According to HISS, the LaCuO₃(001) surface [P2₁/c] (12.5 Å film) has an ionization potential of 6.4 eV.
At the PBEsol+D3(BJ) level, the Cd₄ZnSTe₄(100) surface [Imm2] (8.9 Å film) (remark: doubtful: the cells may differ in a second way, such as a distortion that only some of them made, so their differences needn't come from the stated change) shows a computed band gap of 1.3 eV.
At the r2SCAN level, a neutral vacancy on the strontium sublattice (9-fold site) in BaSr₃Pd [I4mm] (25-atom cell, from the pure elements) shows a formation energy of 1.3 eV.
According to PET-OMat-S (machine-learned potential), a neutral germanium antisite on the magnesium site in MgY₂GeO₆ [R-3] (40-atom cell, from the pure elements) has a formation energy of 4.7 eV.
At the HSE12 level, Hf₄Fe₄Ir₂Rh₂Al₃In [Fmm2] shows a V/N of 15 Å³/atom.
At the PBEsol level, BaCdOS [P6₃mc] shows an a-axis length of 4.187 angstrom, a lattice parameter c of 12.29 angstrom, a crystallographic density Dx of 5.300 g/cm³, an average distance from each atom to its closest neighbor of 2.340 angstrom and a mean nearest-neighbor distance dNN(Cd) of 2.124 angstrom.
At the optPBE-vdW level, a neutral magnesium antisite on the gallium site (site 2 of 2) in Mg₃Ga₂GeO₈ [Cm] (28-atom cell) shows a computed energy gap between occupied and unoccupied states of 0.384 eV.
According to optB86b-vdW, Mg₂NbPd₃ [P4/mmm] has a density of states N(E) averaged over approximately EF ± 0.2 eV of 0.409 states/eV per atom.
At the LDA level, a neutral Al vacancy (next to 8 Al, 2 Cu and 2 Ti) in TiAgCuAl9 [P4mm] (24-atom cell, from the pure elements) (remark: doubtful: it includes the strain energy of another functional's geometry) shows a formation energy of 1.3 eV.
At the r2SCAN level, Al substituting for Zn in CdHgZn2Te4 [Pmm2] (1 in 8) (remark: doubtful) shows a substitution energy E_sub of 0.8 eV.
According to r²SCANh, double perovskite Ba₂MgMoO₆ has a V/N of 13 Å³/atom.
According to HSE06@PBE, ordered In₀.₂₅Al₀.₇₅N [Pm] has a computed max. energy gap near EF of 3.341 eV and a computed energy gap between occupied and unoccupied states of 3.341 eV.
At the r2SCAN level, the RuRh(10-10) surface [P-3m1] (9.3 Å film) shows an average distance from each atom to its closest neighbor of 2.596 angstrom, a separation of the film's two opposite outermost atomic planes of 7.595 angstrom and a shortest interatomic distance d_min of 2.559 angstrom.
At the LDA level, neutral hydrogen at an interstitial site in Ba₂AlTaO₆ [Fm-3m] (40-atom cell, from the pure elements) (remark: doubtful: it includes the strain energy of another functional's geometry) shows a formation energy of 2.3 eV.
According to HSE06, Sc6P2As3Sb [C2/m] has a computed band gap of 0.0 eV.
According to r2SCAN, neutral carbon at an interstitial site in HfAs [R3m] (28-atom cell) has a maximum change in position of a host atom of 0.219 angstrom.
According to HSE06, KCrC₄H₄O₁₀ [C2/m] has a computed max. energy gap near EF of 5.041 eV, a computed energy gap between occupied and unoccupied states of 5.041 eV and a largest local magnetic moment (spin contribution) of 2.602 μB.
At the r²SCAN+SOC level, MgGa₂ [Fd-3m] shows a density of states N(E) averaged over approximately EF ± 0.4 eV of 0.413 states/eV per atom.
At the HSE06 level, Ba₂ScRuO₆ [Fm-3m] (remark: not the ground state) shows a density of states N(E) averaged over approximately EF ± 0.4 eV of 0.000 states/eV per atom and a largest local magnetic moment (spin contribution) of 1.817 μB. As measured, it has an ordered moment of 2.04 μB (for Ru, 3 K, neutron powder diffraction).
At the PBEsol+D3(BJ) level, the Na₅InO₄(100) surface [Pmmn] (11.0 Å film) shows a CBM depth below vacuum of 2.1 eV.
At the MACE-MPA-0 (machine-learned potential) level, La2PtGa [P21/m] shows a frequency of the lowest Γ-point optical mode (negative values denote imaginary frequencies) of 41.35 cm^-1.
At the r2SCAN level, the InSnI₃(110) surface [C2/m] (8.6 Å film) shows an ionization potential of 5.7 eV.
According to HSE06, Cd₂ZnS₃ [Pmn2₁] has a ΔEf of -0.8 eV per atom.
According to PBEsol, the (010) surface of LuYO4 [Cm] (5.4 Å film) has a computed band gap of 2.3 eV.